Computed values

Ba₂Si₃O₈ (P2₁) was studied in r²SCAN, where its V/N equals 15.7 Å^3/atom. Experiment gives it a volume of 15.67 Å³/atom (diffraction).
La2Fe14B (P42/mnm) was studied in r²SCAN, where its V/N equals 14.1 Å^3/atom.
α-LiGaO₂ (R3̄m) was studied in r2SCAN+rVV10, where its V/N equals 8.7 Å^3/atom. Experimentally, LiGaO2 (Pna21) has a volume of 10.75 Å³/atom (diffraction).
Within r²SCAN, Hf₂TaNbC₄ (R3̄m) is found to have a V/N of 11.8 Å^3/atom.